At the PET-OMat-S (machine-learned potential) level, alpha-quartz SiO₂ (-3% biaxial strain in the (0001) plane, other dimensions held) shows a strain energy per atom of 7.645 meV/atom and a mean in-plane normal stress in the tension-positive convention of -3.172 GPa.

Experiment gives CuCl (P63mc) a volume of 21.25 Å³/atom (diffraction). According to GFN1-xTB (tight binding), wurtzite CuCl [P63mc] has a V/N of 21 Å3/atom.

At the PET-MAD-S 1.6 (machine-learned potential) level, orthorhombic Al3 As1 P2 [#20] shows an E_f of -0.7 eV per atom.

In the lab, Mg2Ge (Fm-3m) at ambient pressure shows a band gap of 0.54 eV (polycrystal). According to HSE06 hybrid DFT, antifluorite Mg2Ge [Fm-3m] (at 1 GPa) has a calculated energy band gap of 0.5 eV.

At the DFT (PBEsol) level, monoclinic O4 Ta1 Y1 [#4] (-2% biaxial strain in the (001) plane) (remark: doubtful) shows a strain energy per atom of 11.09 meV/atom.

At the DFT (PBEsol) level, orthorhombic B1 C1 In2 W2 [#38] shows an E_f of 0.3 eV per atom.

At the revPBE level, tetragonal Ge1 Si11 [#115] (+1.2% biaxial strain in the (001) plane) shows an average electron effective mass of 0.28 m0.

According to MEAM (force field), cubic Al2 Mg1 [#227] (-0.75% biaxial strain in the (001) plane) has a V/N of 19 Å3/atom.

According to DFT (PBEsol), Sr2ZrNbO6 [I4/m] has a V/N of 13 Å3/atom.

According to PBE+D3(BJ), 1T-SnSSe has a bulk modulus of 35 GPa.

According to r²SCAN+rVV10, Cd4SeTe3 [Pmm2] (remark: doubtful: it includes the strain energy of another functional's geometry) has a structural energy difference relative to the Pm form of -4.83 meV/atom.

At the DFT (PBEsol) level, monoclinic Ga1 Ge1 In10 [#5] (remark: doubtful: it includes the strain energy of another functional's geometry) shows an E_f of 0.1 eV per atom.